antifluorite SnMg2, at p = 4 GPa
functional: GW (G₀W₀@PBE)
calculated band gap: 0.3 eV
experiment: SnMg2 (antifluorite, Fm-3m) at ambient pressure: band gap 0.36 eV (0 K)

PdPtFeMn (space group P4mm)
functional: r²SCAN+rVV10
remark: not the ground state
density of states N(E) averaged over approximately EF ± 0.2 eV: 0.551 states/eV per atom
average Fermi velocity: 5.283 10⁵ m/s
spin polarization P close to the Fermi level: -48.08 %
highest spin moment of any atom: 3.974 μB

LiKH2Te2 (space group Pm), uniaxial strain ε = -1.6% along [001]
functional: PW91
calculated lowest direct bandgap: 2.275 eV

NaCl-type SrS, +3% uniaxial deformation along [001], cell otherwise fixed
functional: r²SCAN
direction-averaged hole mass mh (harmonic mean): 0.577 m₀
strain energy: 8.132 meV per atom
uniaxial stress σ (positive in tension): 2.952 GPa

CaZnPI (space group R3m)
functional: PET-MAD-S 1.6 (machine-learned potential)
modulus of rigidity (Hill average): 12.01 GPa
E_VRH: 31.44 GPa
single-crystal elastic constant C11: 100.7 GPa
single-crystal elastic constant C12: 22.07 GPa
single-crystal elastic constant C13: 5.18 GPa
single-crystal elastic constant C33: 29.41 GPa

GeSi7 (space group P-43m), under biaxial strain of -3.6% in the (001) plane
functional: r²SCAN
lowest q = 0 optical phonon frequency ν_opt (minus sign if imaginary): 115.0 1/cm

NiZnO2 (space group C2/m)
functional: PBEsol
remark: not the ground state
mean Zn-site bond distance (CN = 6): 2.124 Å

Sn3Si2GeSe12 (space group P1)
functional: PBE
crystallographic density Dx: 4.330 g/cm³
average distance from each atom to its closest neighbor: 2.410 Å
lattice parameter a: 6.261 Å
lattice constant b: 7.477 Å
lattice parameter c: 11.74 Å
average first-shell bond length around the Se site: 2.442 Å

NiCoTiSi6 (space group Imm2)
functional: SevenNet-l3i5 (machine-learned potential)
modulus of rigidity (Hill average): 45.27 GPa
E_VRH: 122.3 GPa
Voigt-Reuss-Hill Poisson ratio ν_VRH: 0.350
longitudinal wave velocity of the polycrystalline aggregate: 6.689 km s⁻¹
S-wave velocity of the polycrystalline material: 3.211 km s⁻¹
θD from the mean sound velocity: 445.6 K

Al2PSb (space group P-4m2)
functional: MACE-MPA-0 (machine-learned potential)
B0: 72 GPa

CuCl (space group I41/amd)
functional: PBEsol
calculated lowest direct bandgap: 1.381 eV
experiment: CuCl (F-43m): band gap 3.4 eV (4 K)

CoZnTe2 (space group Pmmm), constrained to the ZnMnTe2 lattice
functional: PBEsol
highest spin moment of any atom: 1.677 μB

HfTiS4 (space group P2/m), +2.25% shear strain between [010] and [001]
functional: CHGNet 0.3.0+D3(BJ) (machine-learned potential)
strain energy: 1.217 meV per atom
shear stress component: 0.843 GPa

GaGe11 (space group Cm)
functional: PBEsol
mean Ge-site bond distance (CN = 8): 2.817 Å

NiCoSi2 (space group Pmm2)
functional: PBE
density of states N(E) averaged over approximately EF ± 0.2 eV: 0.367 states/eV per atom
average Fermi velocity: 3.970 10⁵ m/s
spin polarization P close to the Fermi level: -25.69 %
highest spin moment of any atom: 0.341 μB

Ni6Pd3Fe2Mn (space group Pmm2), under biaxial strain of +2.4% in the (001) plane
functional: PBEsol
volume per atom: 12 Å³/atom

Sn2Cu (space group Cmmm), constrained to the CuIn2 lattice
functional: PBEsol
density of states N(E) averaged over approximately EF ± 0.2 eV: 0.393 states/eV per atom

ReMo3S5Se3 (space group Pm), under biaxial strain of +1.5% in the (001) plane
functional: PBE+D3(BJ)
longest Se–neighbour distance in the first coordination sphere: 2.548 Å
perpendicular strain ε⊥ along the (001) normal: -0.708 %

Sn2Au3Ni3 (space group Pm), constrained to the Ni3Cu3Sn2 lattice
functional: PBEsol
density of states N(E) averaged over approximately EF ± 0.2 eV: 0.488 states/eV per atom

PbCdSeTe (space group R3m)
functional: PBEsol
volume per atom: 35 Å³/atom

MoW3Se5Te3 (space group P3m1)
functional: rev-vdW-DF2
single-crystal elastic constant C33: 49.39 GPa
single-crystal elastic constant C44: 17.74 GPa
Voigt-Reuss-Hill Poisson ratio ν_VRH: 0.198

delafossite TaAgN2 (space group R-3m)
functional: PBE
ΔEf: -0.5 eV atom⁻¹

GeSi4C5 (space group P3m1), under biaxial strain of +1% in the (0001) plane
functional: PBEsol
perpendicular strain ε⊥ along the (0001) normal: -0.210 %

CuPt-ordered AlGaAs2 (space group R3m), uniaxial strain ε = -1.5% along [0001]
functional: SevenNet-l3i5 (machine-learned potential)
lowest q = 0 optical phonon frequency ν_opt (minus sign if imaginary): 68.25 1/cm

W2Mo (space group I4/mmm)
functional: PBEsol
calculated band gap: 0.0 eV

Ru2NiAgAl4 (space group R-3m)
functional: PBE
calculated band gap: 0.0 eV

LaH2F (space group P6/mmm), -3% uniaxial deformation along [11-20], cell otherwise fixed
functional: r²SCAN
remark: without LO-TO splitting
highest-frequency Γ mode without LO–TO splitting: 1210 1/cm

AlB3N4 (space group C2/m), -0.5% biaxial strain in the (001) plane
functional: rVV10
lattice parameter a: 9.089 Å
lattice constant b: 5.243 Å
average distance from each atom to its closest neighbor: 1.501 Å
shortest bond length from N to its first coordination sphere: 1.442 Å
longest N–neighbour distance in the first coordination sphere: 1.551 Å

Si7Ge3Sn4 (space group Imm2), uniaxial strain ε = +0.5% along [010]
functional: PET-OMat-S (machine-learned potential)
volume per atom: 25 Å³/atom

InSc2YN4 (space group I-4m2), +2% biaxial strain in (001), no Poisson relaxation
functional: PET-OMAD-S+D3(BJ) (machine-learned potential)
strain energy: 12.74 meV per atom
average of the two in-plane principal stresses (tension taken as positive): 8.009 GPa

GaIn3SbP3 (space group R3m), under biaxial strain of -0.5% in the (0001) plane
functional: PBE
lowest q = 0 optical phonon frequency ν_opt (minus sign if imaginary): 54.69 1/cm

NbTaLi2O6 (space group R3), at p = 10 GPa
functional: PET-OMat-S (machine-learned potential)
volume per atom: 10 Å³/atom